Task: estimate the r2SCAN+rVV10 result for hexagonal cesium nickel phosphide Cs2NiP (P-6m2).
Answer: density 4.47 g/cm³, energy above competing phases 51 meV/atom, cohesive energy 2.85 eV/atom and states at Fermi level 0.40 per eV per atom

Q: What does r2SCAN give for cubic rubidium platinum phosphide RbPtP (P213)?
A: The phonon-limited resistivity at 300 K along the best direction in r2SCAN is 40.71 μΩ cm, the ratio of the highest to the lowest resistivity by direction in r2SCAN is 1, the phonon-limited resistivity at 77 K by Ziman's formula in r2SCAN is 5.27 μΩ cm, the rise of the phonon-limited resistivity with temperature at 300 K is 0.39 % per K, the Drude lifetime of the electrons at 300 K in r2SCAN is 18.5 fs and the plasma energy in r2SCAN is 2.55 eV.

Task: estimate the r2SCAN result for monoclinic sodium lithium bromide NaLi2Br3 (Cc) (remark: without LO-TO splitting).
Answer: highest zone-center phonon frequency 352 cm⁻¹

Q: What does r2SCAN+rVV10 give for cubic cesium magnesium manganese chloride Cs2MgMnCl6 (Fm-3m)?
A: The largest atomic moment is 4.45 μB, the magnetisation is 0.00 T and the lead of parallel spins over the best other order is -4 meV per magnetic atom.

Q: What does r2SCAN give for rhombohedral calcium yttrium selenide CaYSe2 (R-3m)?
A: The volume is 24.7 Å³ per atom.

Q: What does Boltzmann equation in r2SCAN+rVV10 give for trigonal Dy2MgO2Cl4 (P-3m1) (temperature: 300)?
A: The mean lattice thermal conductivity at 300 K by the Boltzmann equation in r2SCAN is 9.29 W/(m K), the lattice thermal conductivity in its worst direction at 300 K by the Boltzmann equation in r2SCAN is 0.64 W/(m K), the ratio of the lattice thermal conductivity in r2SCAN with dispersion forces at 300 K in the best direction to that in the worst is 21.4, the mean width of the phonons, as a share of their frequency, in r2SCAN with dispersion forces at 300 K is 1.8 % and the share of the lattice thermal conductivity that is tunnelling between modes at 300 K by the Boltzmann equation in r2SCAN is 1 %.

Task: estimate the r2SCAN+rVV10 result for 1T-HfS2 (P-3m1).
Answer: hole mass in the heaviest direction 2.61 mₑ, holes' distance to the next band at their edge 0.38 eV, electrons' least distance to the next band, among the states near their edge 2.72 eV, holes' least distance to the next band, among the states near their edge 0.09 eV, distance from the electrons' edge to the other spin's 0.00 eV and distance from the holes' edge to the other spin's 0.00 eV

Task: estimate the PBEsol result for cubic intermetallic IrSn (P213).
Answer: formation energy -0.09 eV per atom

Q: What does PET-OMat, quasi-harmonic to first order (on a structure that the potential relaxed and DFT didn't) give for orthorhombic ThAlGeSi (Cmcm)?
A: The mean linear thermal expansion at 300 K by a learned potential is 10.2 10⁻⁶/K, the mean Grüneisen parameter at 300 K by a learned potential is 1.34, the thermal expansion along a at 300 K by a learned potential is 20.8 10⁻⁶/K, the thermal expansion along b at 300 K by a learned potential is 8.2 10⁻⁶/K and the thermal expansion along c at 300 K by a learned potential is 1.5 10⁻⁶/K.

Task: estimate the Slack's formula on r2SCAN+U's elastic constants result for delafossite CuCoO2.
Answer: lattice thermal conductivity at 300 K by Slack's formula 12.6 W/(m K)

Q: What does r2SCAN give for orthorhombic NaLiTeO4 (Pmc21)?
A: The static dielectric constant is 9.8.

Q: What does r2SCAN+rVV10 give for trigonal magnesium manganese arsenide Mg2MnAs2 (P-3m1)?
A: The mean electron effective mass is 0.55 electron masses.

Q: What does the Bethe-Salpeter equation (on r2SCAN's bands, from G0W0's gap) give for orthorhombic GaSnO(BO3) (Pnma) (gap: G0W0)?
A: The calculated photon energy of the first bright exciton (counted from G0W0's gap) is 4.19 eV.

In the lab, LuCuS2 (Pnma) shows a volume of 20.06 Å³/atom (diffraction).
Task: estimate the r2SCAN result for trigonal lutetium copper sulfide LuCuS2 (P3m1).
Answer: volume 19.4 Å³ per atom

Q: What does HSE06 give for triclinic sodium tin fluoride NaSn2F5 (P-1)?
A: The calculated least direct gap is 4.26 eV.

When ZnAl2Se4 (I-4) is measured, the band gap is 3.52 eV (at 13 K, by optical spectroscopy, on a single crystal).
Task: estimate the r2SCAN result for defect chalcopyrite ZnAl2Se4.
Answer: calculated band gap 2.87 eV

Q: What does r2SCAN give for hexagonal barium molybdenum nitride BaMo3N6 (P6322)?
A: The width of the clear window above the lowest plasmon is 0.14 eV, the width of the hyperbolic range of photon energy is 0.05 eV, the chroma C* is 7, the lightness L* is 55, the redness a* is 0.00 and the yellowness b* is -7.

Task: estimate the r2SCAN+rVV10 result for rhombohedral Cd2ZnTeO6 (R3).
Answer: volume 12.2 Å³ per atom

Task: estimate the HSE06, on the structure from r2SCAN+rVV10 result for trigonal sodium aluminum fluoride Na3AlF6 (P-31c).
Answer: electronic permittivity in HSE06 1.73

Q: What does PBEsol, fully quasi-harmonic give for hexagonal zirconium beryllium silicide ZrBeSi (P63/mmc)?
A: The mean linear thermal expansion at 300 K in the full quasi-harmonic approximation by PBEsol is 7.3 10⁻⁶/K.

Task: estimate the HSE06 result for monoclinic Li4ScTeBr5 (C2/m).
Answer: electronic permittivity 3.98, lowest optical vibration at Γ -100 cm⁻¹, highest vibration at Γ, with the longitudinal shift 351 cm⁻¹, largest principal Born charge of Sc 5.77 e and largest principal refractive index 2.17

Task: estimate the r2SCAN+rVV10 result for trigonal mercury cadmium bromide HgCd2Br6 (P-31m).
Answer: net magnetic moment 0.00 μB per atom

Q: What does r2SCAN give for orthorhombic lithium niobium arsenide LiNbAs (Pnma)?
A: The formation energy is -0.61 eV per atom.

Q: What does r2SCAN+rVV10 give for TlCuZrSe3 (Cmcm)?
A: The volume is 23.4 Å³ per atom.

Q: What does optB86b-vdW give for trigonal magnesium indium sulfide Mg2In2S5 (P-3m1)?
A: The formation energy is -1.01 eV per atom.

Task: estimate the PBEsol+U+V (U and V by linear response) result for rhombohedral lithium silver iron fluoride Li2AgFeF6 (R3) (element: Fe).
Answer: largest moment of an atom by PBEsol+U+V 3.96 μB

Q: What does r2SCAN give for trigonal magnesium hafnium cadmium boride MgHfCdB3 (P-3m1)?
A: The resistivity at 300 K is 12.3 μΩ cm.

Q: What does PBEsol give for monoclinic BiSbS3 (P21/m)?
A: The density is 5.83 g/cm³.

Q: What does r2SCAN give for hexagonal zirconium tantalum boride ZrTaB4 (P6/mmm)?
A: The formation energy is -0.89 eV per atom.

Task: estimate the r2SCAN, of the electrons alone result for hexagonal thallium actinium selenide TlAcSe2 (P63/mmc).
Answer: refractive index 2.526 and birefringence 0.045

Q: What does r2SCAN give for monoclinic SbTeI (C2/m)?
A: The density-of-states mass of the electrons is 0.47 mₑ, the electron mass in the lightest direction is 0.20 mₑ, the electron mass in the heaviest direction is 0.76 mₑ, the electrons' distance to the next band at their edge is 0.84 eV, the density-of-states mass of the holes in r2SCAN is 1.16 mₑ and the hole mass in the lightest direction is 0.53 mₑ.

Q: What does r2SCAN+rVV10 give for LiBi2 (P4/mmm)?
A: The net magnetic moment is 0.00 μB per atom.